Calculations on Ba2CaHf2ZrO9 [Amm2] with DFT-PBE (remark: doubtful: the cell and its end members may not have kept one structure) yield a mixing energy relative to Ba2CaHf3O9 and Ba2CaZr3O9 in the Amm2 structure of 0.73 meV atom⁻¹.

Calculations on a neutral Sn vacancy in Cu6SnGe [Pmm2] (32-atom cell, from the pure elements) with DFT-r2SCAN (remark: doubtful: it includes the strain energy of another functional's geometry) yield a formation enthalpy of 1.23 eV.

Calculations on β-Sn-type indium(III) antimonide with DFT-PBEsol yield a volume of 26.7 A^3/atom. Measurements on InSb (F-43m) find a volume of 33.85 Å³/atom (diffraction).

With LAK, we obtain for the (010) surface of SnSiO4 [Pc] (5.3 Å film) (remark: doubtful: it includes the strain energy of another functional's geometry) a surface energy of 0.79 J m⁻².

With DFT-HSE06, we obtain for a (100)-oriented film of WRuO4 (about 10 Å thick ({110} on the underlying tetragonal axes), with Se for the outermost O) a maximum local spin moment of 0.790 μ_B.

Calculations on the (10-10) facet of lead(II) sulfide [P6_3mc] (3.6 Å film) with DFT-PBE yield an IP of 4.24 eV. Experiment gives PbS (Fm-3m) an ionisation energy of 5 eV (photoemission threshold).

With DFT-PBEsol, we obtain for the (100) surface of D022 VNi3 [I4/mmm] (3.5 Å film) a near-Fermi-level density of states (DOS, window half-width ≈ 0.2 eV) of 1.531 states/eV per atom.

With DFT-r2SCAN, we obtain for the (11-20) facet of TiAlN2 [P3m1] (6.3 Å film) an electron affinity χ of 2.93 eV.